First-principles data

A Mg<sub>Na</sub> center in LaNaO<sub>2</sub> (space group I4<sub>1</sub>/amd) (1-in-8 replacement) was studied in B3LYP, where its computed largest spacing between adjacent energy levels near the Fermi level equals 3.338 eV and its computed E<sub>LUMO</sub> − E<sub>HOMO</sub> equals 0.000 eV.

A neutral V<sub>C</sub> center (site 1 of 2) in 4H-SiC (cell size N<sub>atoms</sub> = 32) was studied in DFT-PBE, where its computed largest spacing between adjacent energy levels near the Fermi level equals 0.853 eV and its computed E<sub>LUMO</sub> − E<sub>HOMO</sub> equals 0.071 eV. Experimentally, undoped SiC (4H, P63mc) has a band gap of 3.2 eV (298 K).

A neutral V<sub>Y</sub> center in InSc<sub>2</sub>Y<sub>2</sub>N<sub>5</sub> (space group C2/m) (cell size N<sub>atoms</sub> = 30) was studied in DFT-r2SCAN (remark: doubtful: the moment doesn't fit the electron count, so bands are partly filled on this k-mesh), where its computed largest spacing between adjacent energy levels near the Fermi level equals 1.624 eV and its computed E<sub>LUMO</sub> − E<sub>HOMO</sub> equals 0.000 eV.

Within DFT-PBEsol, SrBaF<sub>2</sub>ClI (space group Pm) is found to have a computed largest spacing between adjacent energy levels near the Fermi level of 4.283 eV and a computed E<sub>LUMO</sub> − E<sub>HOMO</sub> of 4.283 eV.

Within GFN1-xTB (tight binding), an As<sub>C</sub> center (site 4 of 5) in GeSi<sub>4</sub>C<sub>5</sub> (space group Cm) (1-in-15 replacement) is found to have a computed largest spacing between adjacent energy levels near the Fermi level of 1.861 eV and a computed E<sub>LUMO</sub> − E<sub>HOMO</sub> of 0.000 eV.

A N<sub>C</sub> center (3-fold site) in ZrSiC<sub>2</sub> (space group P6<sub>3</sub>mc) (25% N doping) was studied in TPSS, where its computed largest spacing between adjacent energy levels near the Fermi level equals 0.349 eV and its computed E<sub>LUMO</sub> − E<sub>HOMO</sub> equals 0.000 eV.

Within GFN1-xTB (tight binding), Nb substituting for W in WMoS4 (space group P-6m2) (1 in 4) is found to have a computed largest spacing between adjacent energy levels near the Fermi level of 0.767 eV and a computed E<sub>LUMO</sub> − E<sub>HOMO</sub> of 0.000 eV. As measured, undoped WMoS4 (alloy, P63/mmc) has a band gap of 1.4 eV (photoluminescence at ambient conditions).

Within HSE03, N substituting for O (site 3 of 3) in SiO2 (space group Ima2) (12.5% N) is found to have a computed largest spacing between adjacent energy levels near the Fermi level of 3.605 eV, a computed E<sub>LUMO</sub> − E<sub>HOMO</sub> of 2.562 eV, a total magnetic moment per cell of 1 μB and a largest local spin magnetic moment μ<sub>spin</sub> of 0.575 μB. Experimentally, undoped SiO2 (phase not stated) has a band gap of 9.2 eV.

Within DFT-PBE, rock-salt SnSe (remark: doubtful: the k-points may have missed a band edge, or a crossing of bands) is found to have a computed largest spacing between adjacent energy levels near the Fermi level of 0.238 eV and a computed E<sub>LUMO</sub> − E<sub>HOMO</sub> of 0.238 eV. In experiments on SnSe (orthorhombic Pnma layered), the band gap is 0.94 eV (powder, 300 K, diffuse reflectance).

Within r²SCAN+rVV10, Br substituting for Cl in H12CrN4Cl2I (space group C2/m) (1 in 4) is found to have a computed largest spacing between adjacent energy levels near the Fermi level of 2.831 eV and a computed E<sub>LUMO</sub> − E<sub>HOMO</sub> of 2.831 eV.

Within DFT-HSE06, a neutral Ga<sub>In</sub> center (next to 4 As) in Ga<sub>3</sub>InAs<sub>2</sub>P<sub>2</sub> (space group Pm) (cell size N<sub>atoms</sub> = 32) is found to have a computed largest spacing between adjacent energy levels near the Fermi level of 1.482 eV and a computed E<sub>LUMO</sub> − E<sub>HOMO</sub> of 1.482 eV.

A neutral V<sub>Sn</sub> center (site 2 of 2) in SnC (space group P6<sub>3</sub>mc) (cell size N<sub>atoms</sub> = 32) was studied in HSE03 (remark: doubtful: the moment doesn't fit the electron count, so bands are partly filled on this k-mesh), where its computed largest spacing between adjacent energy levels near the Fermi level equals 0.309 eV, its computed E<sub>LUMO</sub> − E<sub>HOMO</sub> equals 0.000 eV, its total magnetic moment per cell equals 1.498 μB and its largest local spin magnetic moment μ<sub>spin</sub> equals 0.386 μB.

SnZrBa<sub>2</sub>O<sub>6</sub> (space group P4/mmm) was studied in DFT-HSE06, where its computed largest spacing between adjacent energy levels near the Fermi level equals 4.931 eV and its computed E<sub>LUMO</sub> − E<sub>HOMO</sub> equals 4.931 eV. As measured, BaZr0.5Sn0.5O3 (alloy, Pm-3m) has a band gap of 4.2 eV (UV-vis diffuse reflectance at room temperature).

A neutral Hf<sub>Ti</sub> center in TiHfPb<sub>2</sub>O<sub>6</sub> (space group Pmm2) (cell size N<sub>atoms</sub> = 40) was studied in DFT-r2SCAN, where its computed largest spacing between adjacent energy levels near the Fermi level equals 2.818 eV and its computed E<sub>LUMO</sub> − E<sub>HOMO</sub> equals 2.818 eV.

Within revPBE, SnSi5C6 (space group R3) is found to have a computed largest spacing between adjacent energy levels near the Fermi level of 2.458 eV and a computed E<sub>LUMO</sub> − E<sub>HOMO</sub> of 2.458 eV.

PtK<sub>2</sub>Cl<sub>4</sub> (space group P4/mmm) was studied in rev-vdW-DF2, where its computed largest spacing between adjacent energy levels near the Fermi level equals 1.589 eV and its computed E<sub>LUMO</sub> − E<sub>HOMO</sub> equals 1.589 eV.

Zn<sub>3</sub>CdTe<sub>4</sub> (space group P3m1) was studied in HSE06@PBE, where its computed largest spacing between adjacent energy levels near the Fermi level equals 1.784 eV and its computed E<sub>LUMO</sub> − E<sub>HOMO</sub> equals 1.784 eV.

Within BLYP, a Cl<sub>S</sub> center (site 1 of 2) in Cd<sub>3</sub>SSe<sub>2</sub> (space group Cm) (1-in-6 replacement) is found to have a computed largest spacing between adjacent energy levels near the Fermi level of 0.710 eV and a computed E<sub>LUMO</sub> − E<sub>HOMO</sub> of 0.000 eV.

A neutral V<sub>As</sub> center (site 1 of 2) in Al<sub>4</sub>PSbAs<sub>2</sub> (space group I-4) (cell size N<sub>atoms</sub> = 32) was studied in DFT-PBEsol, where its computed largest spacing between adjacent energy levels near the Fermi level equals 0.212 eV and its computed E<sub>LUMO</sub> − E<sub>HOMO</sub> equals 0.000 eV.

A neutral Br<sub>Cl</sub> center (site 1 of 3) in Na<sub>6</sub>Cl<sub>5</sub>Br (space group C2/m) (cell size N<sub>atoms</sub> = 36) was studied in DFT-PBEsol, where its computed largest spacing between adjacent energy levels near the Fermi level equals 4.465 eV and its computed E<sub>LUMO</sub> − E<sub>HOMO</sub> equals 4.465 eV.

A C<sub>N</sub> center (site 2 of 2) in AgNaN<sub>2</sub>O<sub>4</sub> (space group Cm) (12.5% C doping) was studied in DFT-PBEsol, where its computed largest spacing between adjacent energy levels near the Fermi level equals 0.851 eV and its computed E<sub>LUMO</sub> − E<sub>HOMO</sub> equals 0.851 eV.

A Ga<sub>Si</sub> center (next to 4 Si) in SiGe (space group R3m) (1-in-16 replacement) was studied in MS2, where its computed largest spacing between adjacent energy levels near the Fermi level equals 0.707 eV and its computed E<sub>LUMO</sub> − E<sub>HOMO</sub> equals 0.000 eV. Experiment gives Si0.5Ge0.5 (alloy, amorphous) an optical gap of 1.45 eV (film, hydrogenated a-Si,Ge:H, about 50 at.% Ge, glow discharge, Tauc plot).

Within DFT-HSE06, Al2CO (space group P-6m2) is found to have a computed largest spacing between adjacent energy levels near the Fermi level of 3.024 eV and a computed E<sub>LUMO</sub> − E<sub>HOMO</sub> of 3.024 eV.

Within AM05, Hf substituting for Sc (site 1 of 2) in Sc2GaAlO6 (space group R3) (1 in 8) is found to have a computed largest spacing between adjacent energy levels near the Fermi level of 4.056 eV and a computed E<sub>LUMO</sub> − E<sub>HOMO</sub> of 0.000 eV.

Hg substituting for Cd in zinc-blende CdTe (space group F-43m) (1 in 16) was studied in DFT (LDA), where its computed largest spacing between adjacent energy levels near the Fermi level equals 0.531 eV and its computed E<sub>LUMO</sub> − E<sub>HOMO</sub> equals 0.531 eV. In the lab, undoped CdTe (zincblende, F-43m) shows a band gap of 1.49 eV (298 K, direct).

A Si<sub>P</sub> center in zinc-blende AlP (1-in-16 replacement) was studied in mBJ, where its computed largest spacing between adjacent energy levels near the Fermi level equals 2.072 eV and its computed E<sub>LUMO</sub> − E<sub>HOMO</sub> equals 0.000 eV. Measurements on undoped AlP (zincblende, F-43m) find a band gap of 2.43 eV (300 K, indirect).

A Cd<sub>Al</sub> center in AlGa<sub>2</sub>InO<sub>6</sub> (space group R3) (1-in-4 replacement) was studied in DFT-PBE, where its computed largest spacing between adjacent energy levels near the Fermi level equals 1.805 eV and its computed E<sub>LUMO</sub> − E<sub>HOMO</sub> equals 0.000 eV.

Cd substituting for In in NaInF4 (space group R-3m) (1 in 4) was studied in HSE06@PBE, where its computed largest spacing between adjacent energy levels near the Fermi level equals 5.163 eV, its computed E<sub>LUMO</sub> − E<sub>HOMO</sub> equals 1.004 eV, its total magnetic moment per cell equals 1 μB and its largest local spin magnetic moment μ<sub>spin</sub> equals 0.174 μB.

Within DFT-PBEsol, a neutral In<sub>Ga</sub> center (site 4 of 4) in Ga<sub>2</sub>InN<sub>3</sub> (space group P3m1) (cell size N<sub>atoms</sub> = 36) is found to have a computed largest spacing between adjacent energy levels near the Fermi level of 0.431 eV and a computed E<sub>LUMO</sub> − E<sub>HOMO</sub> of 0.431 eV.

A neutral V<sub>Cu</sub> center in 2H-InCuO<sub>2</sub> (space group P6<sub>3</sub>/mmc) (cell size N<sub>atoms</sub> = 32) was studied in DFT-PBEsol (remark: doubtful), where its computed largest spacing between adjacent energy levels near the Fermi level equals 0.607 eV.

A Mg<sub>Zn</sub> center (next to 3 S and 1 Se) in Zn<sub>2</sub>SSe (space group P3m1) (+3% biaxial strain in the (0001) plane, 1/18 doping) was studied in DFT-PBE, where its computed largest spacing between adjacent energy levels near the Fermi level equals 1.410 eV and its computed E<sub>LUMO</sub> − E<sub>HOMO</sub> equals 1.410 eV.

Within DFT-PBEsol, a neutral V<sub>Al</sub> center in AlLaO<sub>3</sub> (space group Imma) (cell size N<sub>atoms</sub> = 40) is found to have a computed largest spacing between adjacent energy levels near the Fermi level of 3.683 eV and a computed E<sub>LUMO</sub> − E<sub>HOMO</sub> of 0.000 eV. When undoped AlLaO3 (perovskite) is measured, the band gap is 5.6 eV (d-state bandgap).